First-principles data

HSE06 gives a MoWTa2C4(11-20) slab (P3m1) (4.4 Å slab) a calculated band gap of 0.00 eV.
HSE06 predicts that a Pb2AlTi5(101) slab (I4/mcm) (6.9 Å slab) has a calculated band gap of 0.00 eV.
WC gives Na2AgI2Cl (Immm) a calculated band gap of 1.90 eV.
HSE06 gives a Rh4IrNb5(110) slab (P4/mmm) (6.0 Å slab) a calculated band gap of 0.00 eV.
HSE06 gives SnGe4SSe4 (R3m) a calculated band gap of 0.59 eV.
LDA gives Ir2FeInO7 (Imma) (remark: not the ground state) a calculated band gap of 0.00 eV.
HSE06 predicts that V4AlSe8 (F-43m) (remark: doubtful) has a calculated band gap of 0.49 eV.
BEEF-vdW predicts that an AlCrZrC(11-20) slab (P-6m2) (7.7 Å slab) (remark: doubtful) has a calculated band gap of 0.00 eV.
HSE06 gives NiSrGe2 (Cmmm) a calculated band gap of 0.00 eV.
HSE06 predicts that W5Ta4 (I4/mmm) has a calculated band gap of 0.00 eV.
PBEsol+DMFT predicts that CuTlF3 (I4/mcm) has a calculated band gap of 3.77 eV.
r2SCAN predicts that a Hf2CSn(11-20) slab (R3m) (9.9 Å slab) has a calculated band gap of 0.00 eV.
GW (G0W0 from PBEsol) gives an alpha-PbO2-type MgF2(010) slab (5.6 Å slab) (remark: doubtful) a calculated band gap of 11.29 eV. Experimentally, bulk MgF2 (P42/mnm) has a band gap of 12.4 eV (reflectance).
MS0 gives HfTe (P4/nmm) a calculated band gap of 0.00 eV.
v2-sregTM gives a NiIr2Ca2(100) slab (Immm) (10.8 Å slab) a calculated band gap of 0.00 eV.
HSE06 gives a double perovskite IrLa2MgO6(010) slab (8.4 Å slab) a calculated band gap of 1.45 eV.
r2SCAN+D4 gives the (10-11) surface of SrLa2 (P-3m1) (15.5 Å film) a calculated band gap of 0.00 eV.
vdW-DF-cx predicts that the (110) surface of Mn2CoSb (F-43m) (6.3 Å film) (remark: doubtful) has a calculated band gap of 0.00 eV.
PBEsol gives a MnBaAs2O8(100) slab (C2/m) (8.1 Å slab) (remark: not the ground state) a calculated band gap of 0.32 eV.
HSE12 gives a Mg3N2(10-10) slab (P6_3/mmc) (9.0 Å slab) a calculated band gap of 1.55 eV. Experiment gives bulk Mg3N2 (Ia-3) a band gap of 2.8 eV.
r2SCAN gives Zr5Te2S2 (C2/m) a calculated band gap of 0.00 eV.
LDA gives InScSe2 (R-3m) a calculated band gap of 0.15 eV.
EV93 gives TlCrOsO6 (P312) a calculated band gap of 0.00 eV.
HSE06 predicts that Rb6Tl3AsP2 (C2) has a calculated band gap of 0.73 eV.